PBEsol predicts that tetragonal BCo$_2$ [I4/mcm, #140] (+2.4% (001) biaxial strain, out-of-plane dimension fixed) has a density of electronic states g(E) within roughly 0.2 eV on either side of the Fermi level of 1.203 states/eV per atom, an electron spin polarization in an energy window around E$_F$ of -53.84 %, a largest local magnetic moment (spin contribution) of 1.010 μ_B, a spin-orbit-induced magnetic anisotropy energy (positive for an easy axis) of -0.063 meV/atom, a magneto-crystalline anisotropy energy (MAE) per volume (positive values favour an easy axis) of -1.150 MJ/m³ and an orbital magnetic moment of the most magnetic element of 0.038 μ_B. When unstrained BCo2 (I4/mcm) is measured, the ordered moment is 0.81 μB (single crystal, for Co, magnetometry). r²SCAN gives YRuIr [Imma] (-2.4% biaxial strain in the (001) plane) (remark: doubtful: the average over energy may be far from the value at the Fermi level itself, and can even change the other way) a density of electronic states g(E) within roughly 0.2 eV on either side of the Fermi level of 0.898 states/eV per atom. AM05 gives trigonal Cd$_3$SSe$_2$ [P3m1, #156] an electron band mass of 0.08 m0. r²SCAN predicts that monoclinic Pb$_4$Pd$_3$ [C2/m, #12] has an E$_f$ of -0.27 eV/atom. PBEsol predicts that rhombohedral FeLa$_3$MnO$_{14}$Sb$_3$ [R$\bar{3}$m, #166] has a density of electronic states g(E) within roughly 0.4 eV on either side of the Fermi level of 0.255 states/eV per atom, an electron spin polarization in an energy window around E$_F$ of -25.72 % and a largest local magnetic moment (spin contribution) of 4.385 μ_B. PBEsol predicts that rhombohedral Al$_3$Ga$_4$P$_3$Sb$_4$ [R3m, #160] has an E$_f$ of -0.18 eV/atom. HSE06 predicts that tetragonal Ge$_2$N$_4$Si [I$\bar{4}$2d, #122] (+2% uniaxial deformation along [001]) has a calculated electronic band gap of 4.34 eV. PBEsol gives tetragonal Bi$_2$Ca$_4$O [I4/mmm, #139] an E$_f$ of -1.58 eV/atom. PBEsol gives rhombohedral Al$_2$Co$_4$CrNi [R$\bar{3}$m, #166] a compression modulus of 207 GPa. LDA predicts that hexagonal Ba$_2$Cl$_2$PTl [P$\bar{6}$m2, #187] (+1.5% isotropic strain within the (0001) plane) (remark: doubtful) has a hole effective mass m$_h$* harmonically averaged over directions of 1.016 m0. r2SCAN0 gives Chevrel-phase Mo$_3$Te$_4$ (+1.6% isotropic strain within the (11$\bar{2}$0) plane) an energy difference ΔE with respect to the unstrained lattice of 1.151 meV/atom and a half-trace of the in-plane stress tensor (compression negative) of 0.627 GPa. PET-OMAD-S (machine-learned potential) predicts that tetragonal ordered Sr$_{0.5}$Ca$_{0.5}$F$_2$ [P4/mmm, #123] (-3% isotropic strain within the (001) plane) has a cell volume per atom of 14.0 Å3/atom.